r2SCAN run on Ag₂CdGeO₄ (#15) finished: formation energy from the elements = -1.1 eV per atom
PBEsol run on CoNiCu (#164) (remark: the magnetic order is undecided) finished: maximum atomic magnetic moment μ_max = 1.67 Bohr magnetons, saturation magnetization = 0.78 T, magnitude of the spin polarization at the Fermi level = 61 %, energy of the lowest non-ferromagnetic order relative to the ferromagnetic state = 1 meV per magnetic atom
r2SCAN run on pentavanadium trisilicide (#193) finished: formation energy from the elements = -0.6 eV per atom; vs expt.: V5Si3 (I4/mcm): formation enthalpy = -472 kJ/mol (give or take 0.021)
r2SCAN+rVV10 run on Pd₂HfTaSe₆ (#2) finished: mean atomic volume = 23 Å³ per atom
r2SCAN+U+rVV10 run on BaCuO2 (C2) finished: total magnetic moment per atom = 0.0 μ_B/atom
r2SCAN run on LaMnCoSi₂ (#129) finished: incompressibility = 100 GPa
r2SCAN run on Mg3B6C8 (P21) finished: mean atomic volume = 10 Å³ per atom
r2SCAN run on Ti4MnGaAl2 (P4/mmm), (201) surface finished: γ_surf = 1.7 J/m2
r2SCAN run on tetrairon mononitride (#64) finished: incompressibility = 193 GPa; vs expt.: Fe4N (Pm-3m): bulk modulus = 155 GPa (high-pressure X-ray diffraction at room temperature)
HSE06 run on CsCuGeS₄ (#136) finished: calculated Eg (direct) = 1.87 eV, calculated Eg^SOC = 1.87 eV
r2SCAN run on dinickel nitride (#123) finished: shear modulus = 85 GPa, tensile modulus = 229 GPa
r2SCAN+U run on VO2 (Pbcn) finished: D_calc = 4.70 g/cm^3, DOS at EF = 0.04 per eV per atom; vs expt.: VO2 (P21/c): density = 4.65 g/cm³
r2SCAN run on ZrMnSn (P4/nmm) finished: formation energy from the elements = -0.4 eV per atom
r2SCAN+rVV10 run on HfZrSn₂O₆ (#7) finished: calculated Eg (direct) = 2.29 eV
r2SCAN+rVV10 run on phosphorus(V) chloride (#129), (111) surface plane finished: ionisation energy = 5.9 eV
r2SCAN run on Si₄C₃NF (#62), (100) surface plane finished: ionisation energy = 7.4 eV
r2SCAN+rVV10 run on Cr₂ZrGeTe₆ (#43) finished: D_calc = 6.13 g/cm^3, energy relative to the most stable decomposition products = 80 meV per atom, cohesive energy = 3.74 eV per atom
optB86b-vdW run on Cu₃Te₄Cl₄ (#64) finished: maximum atomic magnetic moment μ_max = 0.37 Bohr magnetons, saturation magnetization = 0.00 T, energy of the lowest non-ferromagnetic order relative to the ferromagnetic state = -13 meV per magnetic atom
r2SCAN+rVV10 run on Ca2SnS4 (P-4), (001) surface finished: γ_surf = 0.5 J/m2
HSE06 run on BiPaO4 (I41/amd) finished: formation energy from the elements = -2.7 eV per atom
PBEsol run on Cr₈IrC₇ (#187) finished: D_calc = 8.31 g/cm^3, energy relative to the most stable decomposition products = 32 meV per atom, DOS at EF = 0.34 per eV per atom
r2SCAN+rVV10 run on Cd4AlPTe4 (Cm) finished: mean atomic volume = 31 Å³ per atom
PBEsol+DMFT at 600 K with U = 5.7 eV, paramagnetic run on CrNb₆O₄ (#107), u: 5.7, double counting: following, bands: pbesol, kelvin: 600 finished: paramagnetic DMFT band gap = 0.0 eV, m*/m_band (DMFT) = 1.32, DMFT electronic specific heat coefficient per formula unit = 15.5 mJ/(mol K²), largest persistent on-site moment along one axis in the paramagnetic DMFT solution = 0.59 Bohr magnetons, largest instantaneous local magnetic moment along one axis from DMFT = 2.16 Bohr magnetons
r2SCAN run on Li₆TiSi (#129) finished: formation energy from the elements = -0.1 eV per atom
r2SCAN+rVV10 run on TiTa₂O₇ (#74) finished: calculated Eg (direct) = 2.98 eV
r2SCAN run on NiPdCu (I4mm) finished: shear modulus = 60 GPa, tensile modulus = 160 GPa
r2SCAN+U run on MgV₃Si₂O₈ (#63) finished: formation energy from the elements = -2.7 eV per atom
r2SCAN+DMFT on the frontier bands at 600 K run on Ca₂CrTiO₆ (#14), bands: r2scan, kelvin: 600 finished: z component of the instantaneous local moment in frontier-band DMFT = 1.99 Bohr magnetons
r2SCAN run on Li2Ti2Tc2O9 (P-3c1) finished: formation energy from the elements = -2.4 eV per atom
r2SCAN run on La₂YRhO₆ (#4) finished: formation energy from the elements = -3.1 eV per atom
r2SCAN run on LaTaCuSi (C2/m) finished: mean atomic volume = 21 Å³ per atom
r2SCAN+U+rVV10 run on HoCoFeCl₇ (#2) finished: mean atomic volume = 25 Å³ per atom